optB88-vdW gives InGa2N2As(11-20) surface [P3m1] (t_film = 5.3 Å) an EA of 4.60 eV.
RS-DDH gives Al substituting for Fe in Cs4FeO3 (cesium iron oxide) [P-1] (1-in-4 replacement) (remark: doubtful: the moment doesn't fit the electron count, so bands are partly filled on this k-mesh) a theoretical width of the largest electronic gap close to E_F of 1.404 eV, a theoretical energy gap between occupied and unoccupied states of 0.000 eV, a net spin magnetization integrated over the cell of 12 μB and a largest local magnetic moment (spin contribution) of 3.563 μB.
PBEsol+SOC predicts that intermetallic U2Ni2Sn(100) surface [P4/mbm] (t_film = 6.7 Å) has a theoretical energy gap of 0.00 eV. In experiments on bulk U2Ni2Sn (P4/mbm), the band gap is 0 eV (a metal, no gap).
r²SCAN+SOC gives a neutral Pd antisite on the Te site (site 3 of 3) in PdTa2Te6 (palladium tantalum telluride) [C2/m] (27-atom cell, chemical potentials of the pure elements) (remark: doubtful: it includes the strain energy of another functional's geometry) a formation energy of 1.04 eV.
HSE06 gives intermetallic IrPd2Sn4(11-20) surface [R-3m] (t_film = 10.5 Å) a DOS near E_F (about ±0.2 eV) of 0.358 states/eV per atom.
r²SCAN gives LiIO3 [P3] an a-axis lattice constant of 5.457 angstrom and a cell length c of 5.103 angstrom.
r²SCAN predicts that Sn2Pb3STe4 [Imm2] has a ΔE_f of -0.43 eV atom⁻¹.
LDA gives Ge substituting for vanadium (5-fold site) in LiV3O8 (lithium vanadium oxide) [P2_1/m] (1-in-12 replacement) a net spin magnetization integrated over the cell of 0.984 μB.
MACE-MPA-0 (machine-learned potential) predicts that a neutral Ag vacancy (next to 6 Ca and 3 Sr) in SrCa4Ag2 [P21/m] (28-atom cell, from the pure elements) has a formation energy of 1.11 eV.
r²SCAN+SOC gives the (110) surface of HfAlC2 [P4/mmm] (9.0 Å film) a WF of 4.34 eV.
LDA predicts that S on a lattice site in diamond-cubic Ge (1-in-54 replacement) has a DOS near E_F (about ±0.4 eV) of 0.100 states/eV per atom.
r²SCAN+rVV10 gives intermetallic Fe2CoNi(11-20) surface [R3m] (t_film = 7.4 Å) (remark: doubtful: the cells may differ in a second way, such as a distortion that only some of them made, so their differences needn't come from the stated change) a WF of 4.16 eV.
vdW-DF-cx predicts that the (001) surface of NbO2 [P21/c] (7.6 Å film) has a theoretical energy gap of 0.00 eV. Measurements on bulk NbO2 (I41/a) find a band gap of 0.88 eV.
PET-MAD-S 1.6 (machine-learned potential) predicts that the (10-10) face of Hf2GaN (hafnium gallium nitride) [P6_3/mmc] (t_film = 13.8 Å) has a surface energy per unit area of 2.58 J/m².
r²SCAN+D3(BJ) predicts that vanadium substituting for Pd (site 1 of 2) in D022 TaPd3 [I4/mmm] (1-in-27 replacement) (remark: doubtful: it includes the strain energy of another functional's geometry) has a ΔE_sub of 1.22 eV.
r²SCAN predicts that intermetallic Pd6Al5(001) surface [Immm] (t_film = 12.9 Å) has a DOS near E_F (about ±0.2 eV) of 0.371 states/eV per atom.
r²SCAN+D4+SOC predicts that a neutral Ga-on-Ag antisite in BaAgGa3 [I4mm] (25-atom cell, from the pure elements) has a formation energy of -0.57 eV.
PBEsol predicts that intermetallic Ba2AuCu [Fm-3m] has a ΔE_f of -0.27 eV atom⁻¹.
HSE06 predicts that a film, in (11-20) orientation, of RbScS2 (rubidium scandium sulfide) (thickness ≈ 10 Å, Na substituted for the outermost Rb) has a theoretical energy gap of 2.57 eV.
r²SCAN+SOC predicts that the (10-10) face of ScHfP2 (scandium hafnium phosphide) [R-3m] (t_film = 5.3 Å) has a theoretical energy gap of 0.00 eV.
HSE12 predicts that Mg2Cd6TeSSe6 [P1] has a theoretical energy gap of 2.22 eV.
r²SCAN gives Ga substituting for Si in TiSiO4 [F-43m] (1-in-4 replacement) a net spin magnetization integrated over the cell of 1 μB and a largest local magnetic moment (spin contribution) of 0.078 μB.
r²SCAN+D3(BJ)-ATM predicts that the (100) surface of MgLaNO [Pca21] (8.5 Å film) has an EA of 1.50 eV.
HSE06 predicts that the (100) face of In4AlAs5 (indium aluminum arsenide) [I-4] (t_film = 14.2 Å) has a VBM depth below vacuum of 4.95 eV.